{"compound": "TlLaS₂", "space_group": "#166", "system": "carriers: holes", "method": "a thermal average over PBEsol's bands (fitted to HSE06's)", "HSE06 hole conductivity mass m*_cond [m₀]": 0.400}
{"compound": "L12 Fe3Ga", "space_group": "Pm-3m", "method": "r2SCAN", "median-to-maximum ratio of the plasma frequencies along the three principal axes": 1, "solar absorptance of a flat surface [%]": 35, "luminous transmittance in daylight (10 nm film) [%]": 20, "−Re(ε)/Im(ε) at a wavelength of 555 nm": 0.59, "spectral reflectance at 555 nm [%]": 66, "reflectance contrast between polarisations at 555 nm [points]": 0}
{"compound": "TiRu₇O₁₆", "space_group": "#71", "method": "r2SCAN", "enthalpy of formation [eV/atom]": -1.4}
{"compound": "cubic pyrochlore yttrium pyrogermanate", "system": "temperature: 300, mass of: Y, mass: 45.0", "method": "Boltzmann equation in r2SCAN, with Y's mass set to 45", "relative coherence contribution to the lattice thermal conductivity at 300 K (BTE, r2SCAN, one element's mass changed) [%]": 9.49, "four-phonon contribution to the total scattering rate of heat-carrying phonons at 300 K with one element's mass modified (BTE, r2SCAN) [%]": 3.4, "phonon mean free path at 50% cumulative lattice thermal conductivity at 300 K (BTE, r2SCAN, one element's mass changed) [nm]": 43.7, "κ_L along a at 300 K (BTE, r2SCAN, one element's mass modified) [W/(m·K)]": 8.05, "b-direction κ_ph at 300 K from the Peierls–Boltzmann equation at the r²SCAN level, with one element assigned a different atomic mass [W/(m·K)]": 8.05, "κ_ph ∥ c (300 K, phonon BTE, DFT-r2SCAN, modified mass for one element) [W/(m·K)]": 8.05}
{"compound": "KPb₄LaSe₆", "space_group": "#141", "method": "r2SCAN+rVV10", "ρ [g cm⁻³]": 6.92, "energy above the lowest-energy combination of other phases [meV/atom]": 31, "cohesive energy per atom [eV/atom]": 3.93}
{"compound": "Co₂Al₄O₉", "space_group": "#147", "method": "r2SCAN", "compression modulus [GPa]": 264}
{"compound": "CdZnMo₂N₄", "space_group": "#164", "system": "(0001) slab", "method": "r2SCAN", "ionization energy [eV]": 4.6}
{"compound": "SrNd2B15H2", "space_group": "P4/mmm", "method": "r2SCAN", "atomic volume [Å3/atom]": 10}
{"compound": "HfS₃ (hafnium trisulfide)", "space_group": "#11", "method": "Boltzmann equation in r2SCAN+rVV10", "relative coherence contribution to the lattice thermal conductivity at 300 K (BTE, r2SCAN) [%]": 0.76, "κ_L anisotropy (max/min) at 300 K from the r²SCAN phonon BTE": 15.06, "lattice thermal conductivity along the least conductive direction at 300 K (dispersion-corrected r2SCAN) [W/(m·K)]": 1.62, "r2SCAN+vdW average phonon linewidth-to-frequency ratio at 300 K [%]": 1.3, "isotropic average of the lattice thermal conductivity tensor at 300 K (Boltzmann transport, r2SCAN meta-GGA) [W/(m·K)]": 12.37}
{"compound": "Mg₃Ti₄N₇", "space_group": "#146", "system": "double counting: following, bands: r2scan, kelvin: 600, wavelength: 5000", "method": "r2SCAN+DMFT at 600 K with no U on the anions, paramagnetic, from the conductivity under 0.5 eV", "plasma energy ħω_p from σ_1(ω) below 0.5 eV in dynamical mean-field theory [eV]": 2.95}
{"compound": "CaAcSb₂", "space_group": "#194", "method": "r2SCAN", "rigidity modulus [GPa]": 24, "Young's modulus (Y) [GPa]": 60}
{"compound": "LaY₃Rh₃PtSbTe₃", "space_group": "#38", "system": "(001) slab", "method": "r2SCAN", "remark": "may be polar", "surface energy σ [J/m2]": 0.9}
{"compound": "LiMgCuGa", "space_group": "F-43m", "method": "r2SCAN, harmonic", "r2SCAN frequency of the lowest optical mode at Γ (negative values denote imaginary frequencies) [cm^-1]": 142, "highest zone-centre mode frequency from r²SCAN, neglecting LO–TO splitting [cm^-1]": 400, "lowest r2SCAN phonon frequency at zone-boundary points q = G/2 (negative if imaginary) [cm^-1]": 87, "frequency of the leading phonon instability in r²SCAN (negative, 0 if no mode is unstable) [cm^-1]": 0, "highest phonon frequency calculated with r2SCAN [cm^-1]": 419, "⟨ω_ph⟩ (r2SCAN) [cm^-1]": 216}
{"compound": "zinc-blende aluminum antimonide", "method": "HSE06", "theoretical E_g^dir [eV]": 2.25, "ρ [g cm⁻³]": 4.20, "energy above the lowest-energy combination of other phases [meV/atom]": -289, "expt.": "smallest direct gap 2.3 eV, density 4.28 g/cm³"}
{"compound": "Ti5Si3C", "space_group": "P63/mcm", "system": "(11-22) surface", "method": "r2SCAN", "surface energy σ [J/m2]": 2.2}
{"compound": "KGeH₃ (potassium germyl)", "space_group": "#62", "system": "temperature: 300", "method": "Boltzmann equation in r2SCAN", "r2SCAN Boltzmann-equation mean phonon linewidth relative to frequency at 300 K [%]": 11.53}
{"compound": "La₃Re₅O₂₂", "space_group": "#148", "method": "r2SCAN0", "magnetic moment [μB per atom]": 0.0}
{"compound": "Na₂Ni₂Co₃AlO₁₂", "space_group": "#157", "system": "double counting: following, bands: pbesol, kelvin: 600", "method": "PBEsol+DMFT at 600 K, paramagnetic, with an assumed rate for phonons", "paramagnetic-state electrical resistivity at 600 K from dynamical mean-field theory [micro-ohm cm]": 962, "thermopower S (DMFT, PM phase, 600 K) [uV/K]": 53}
{"compound": "Pd₂I₃Br", "space_group": "#81", "method": "r2SCAN", "ρ [g cm⁻³]": 5.72, "energy above the lowest-energy combination of other phases [meV/atom]": 30, "cohesive energy per atom [eV/atom]": 2.52}
{"compound": "FeAl₂V₃O₁₂", "space_group": "#12", "method": "r2SCAN+U", "enthalpy of formation [eV/atom]": -2.5}
{"compound": "TmCuZnS₃", "space_group": "#2", "method": "r2SCAN+rVV10", "enthalpy of formation [eV/atom]": -1.3}
{"compound": "Cs₂CdSnTe₄", "space_group": "#15", "system": "(001) slab", "method": "r2SCAN+rVV10", "ionization energy [eV]": 4.4}
{"compound": "CaTiPd₂Bi₂", "space_group": "#122", "system": "(001) slab", "method": "r2SCAN", "remark": "may be polar", "surface energy σ [J/m2]": 1.0}
{"compound": "LaMg₁₁Zn", "space_group": "#12", "method": "r2SCAN", "compression modulus [GPa]": 42}